r²SCAN predicts that Fe6 In2 Pb3 Sn1 [Imm2, #44] (remark: not the ground state) has a longest distance from In to its first shell of neighbours of 2.702 Å.

rVV10 gives In3 Se4 [R-3m, #166] (P = 3 GPa) a density of states within about 0.2 eV of the Fermi level of 0.183 states/eV per atom.

r²SCAN predicts that Al1 Ba1 In1 Po4 [P422, #89] has a hole mass (harmonic mean over directions) of 0.241 m_e, a median energy of the optical transitions of 3.842 eV and an energy relative to the I222 order of 2.796 meV/atom.

In experiments on unstrained FeB (Pnma), the volume is 8.23 Å³/atom (300 K, diffraction). r²SCAN predicts that FeB [P-6m2] (-0.75% uniaxial strain along [1-100]) has a volume of 8.0 Å³/atom.

MACE-MPA-0 (machine-learned potential) predicts that O8 Sc1 Se2 Tl1 [P-3m1, #164] has a lowest optical phonon at the zone centre (negative if imaginary) of -73.77 cm⁻¹.

GGA-PBEsol gives Co1 In1 Sc3 [P6_3/mmc, #194] (-0.8% uniaxial deformation along [1-100]) a density of states within about 0.2 eV of the Fermi level of 0.946 states/eV per atom, an energy relative to the unstrained cell of 0.391 meV/atom and a uniaxial stress, positive in tension of -0.684 GPa.

rev-vdW-DF2 gives I6 Pd1 S2 [P-1, #2] an energy of formation of -0.33 eV/atom.

r²SCAN gives Ga1 In3 Te4 [Pmmm, #47] a longest distance from Te to its first shell of neighbours of 3.103 Å.